Crystal & Space group & Case & lab value & Functional & Result \\
\hline
ε-Cu3Sn & Pmmn, orthorhombic & +1.5% (001) biaxial strain, out-of-plane dimension fixed & unstrained Cu3Sn (Cmcm): band gap 0 eV (metallic, no gap) & RPBE & calculated band gap 0.0 eV \\
indium copper scandium oxide (InCuSc2O4) & P-6m2, hexagonal & - & - & PBE & density 4.971 g/cm³; mean distance to the nearest neighbour 2.039 Å; lattice constant a 3.213 Å; lattice constant c 12.41 Å; mean distance from the Sc site to its 6 nearest neighbours 2.128 Å \\
magnesium zinc oxide (Mg3Zn2O5) & R-3m, rhombohedral & [0001] axis strained uniaxially by +3% & - & rigid-ion Morse (force field) & volume 9 Å³ per atom \\
HfSSe & P3m1, trigonal & ε_biax = +1.5% in the (0001) plane & - & PET-OMAD-S+D3(BJ) (machine-learned potential) & lowest optical phonon at the zone centre (negative if imaginary) 112.6 cm⁻¹ \\
NbSiC2 & P3m1, trigonal & +1.5% [1-100] uniaxial strain, lateral dimensions fixed & - & PBEsol & mean distance to the nearest neighbour 1.963 Å; shortest distance from Nb to its first shell of neighbours 2.040 Å; longest distance from Nb to its first shell of neighbours 2.166 Å \\
Fe2CoAu & P4/mmm & -3% biaxial strain in the (110) plane & - & PBE & lattice constant a 3.070 Å; density 11.90 g/cm³; mean distance to the nearest neighbour 2.437 Å; shortest distance from Au to its first shell of neighbours 2.620 Å; longest distance from Au to its first shell of neighbours 3.070 Å; strain normal to the (110) plane 2.152 % \\
niobium selenide (Nb2Se5) & I4/mmm, tetragonal & - & - & MACE-MPA-0 (machine-learned potential) & volume 41 Å³ per atom \\
lanthanum iodide (LaI3) & P6_3/m, hexagonal & - & LaI3 (orthorhombic, Cmcm): density 5.6 g/cm³ (298 K) & PBE & density 5.211 g/cm³; mean distance to the nearest neighbour 3.293 Å; lattice constant a 9.114 Å; lattice constant c 4.603 Å; mean distance from the I site to its 11 nearest neighbours 3.831 Å \\
Si5C3Ge2 & R3m & - & - & SCAN & density of states within about 0.2 eV of the Fermi level 0.206 states/eV per atom \\
MgSiSb2 & Pna2_1, orthorhombic & - & - & PBEsol & calculated smallest direct gap 0.955 eV \\
WMoO6 & P4/n & -2.25% uniaxial strain along [100] & - & HSE06@PBE & calculated smallest direct gap 2.468 eV \\
palladium indium selenide (Pd8In2Se) & P4/mmm, tetragonal & sheared by +4.5% between the [100] and [001] axes & - & LDA & density of states within about 0.4 eV of the Fermi level 0.360 states/eV per atom; energy relative to the unstrained cell 7.666 meV/atom; shear stress 3.535 GPa \\